{"formula": "wurtzite cadmium sulfide", "experiment": "CdS (F-43m): highest zone-centre phonon 246 cm⁻¹ (film, 4.1 nm, 100 K, in situ resonant Raman)", "xc": "MACE-MPA-0+D3(BJ) (machine-learned potential)", "remark": "without LO-TO splitting", "highest phonon wavenumber at q = 0 (without LO–TO splitting) [cm^-1]": 289}